First-principles data

With PBEsol, we obtain for PtNi$_{5}$Ge$_{2}$Si$_{4}$ (Pm) ((010) plane strained biaxially by -1.5%) a volume per atom of 12 A^3/atom.
With PBE, we obtain for ScAlSi2O7 (C2) a G$_{VRH}$ of 75.21 GPa, a modulus of elasticity (Hill average) of 196.0 GPa, a ν$_{VRH}$ of 0.303, a polycrystalline longitudinal sound velocity of 8.874 km s⁻¹ and a polycrystalline shear wave velocity of 4.719 km s⁻¹.
Experimentally, unstrained WO3 (P21/c) has an electron mass of 0.9 m_e (298 K, approximate value). With PBEsol, we obtain for WO$_{3}$ (Cmcm) (-2% uniaxial deformation along [100]) an effective mass of electrons of 0.36 m_e.
Calculations on Mn$_{2}$Fe$_{3}$ (Fmmm) with PBEsol yield a magnetic moment per atom of 1.6 μB per atom.
Calculations on NaGaF4 (Cmcm) with PBEsol yield an effective mass of electrons of 0.67 m_e.
When InN (P63mc) is measured, the Vickers hardness is 11.2 GPa and the Debye temperature is 660 K (298 K). When InN (P63mc) is measured, the C44 is 55 GPa (film, grazing-incidence inelastic x-ray scattering). With GFN1-xTB (tight binding), we obtain for wurtzite InN (P63mc) an elastic constant C$_{44}$ of 22.83 GPa, a ν$_{VRH}$ of 0.335, a theoretical Vickers hardness (H$_{v}$, empirical model) of 4.311 GPa, a polycrystalline longitudinal sound velocity of 4.326 km s⁻¹, a polycrystalline shear wave velocity of 2.156 km s⁻¹ and a Debye characteristic temperature from elastic data of 277.9 K.
Experimentally, BiMnO3 (perovskite) has a saturation moment per atom of 0.72 μB. Calculations on BiMnO$_{3}$ (R3m) with PBE yield a magnetic moment per atom of 0.8 μB per atom.
Calculations on Sn$_{5}$Ge$_{3}$O$_{8}$ (Cm) with HSE06 yield a calculated energy gap of 1.4 eV.
With SevenNet-l3i5 (machine-learned potential), we obtain for In2GaSb3 (P3m1) (-3% uniaxial strain along [0001]) a volume per atom of 34 A^3/atom.
Calculations on BaSrZr$_{2}$O$_{6}$ (Amm2) with optB86b-vdW yield a hole eff. mass (directional harmonic avg.) of 1.296 m_e.
Calculations on ZrTiSi$_{2}$ (Pmmn) with PBE yield a volume per atom of 17 A^3/atom.
When GaAlO3 (alloy, R-3c) is measured, the band gap is 6.45 eV (film, XPS energy-loss onset). Calculations on GaAlO$_{3}$ (Cm) (+3% (100) biaxial strain, out-of-plane dimension fixed) with PBE0@PBE yield a calculated minimum direct energy gap of 5.371 eV.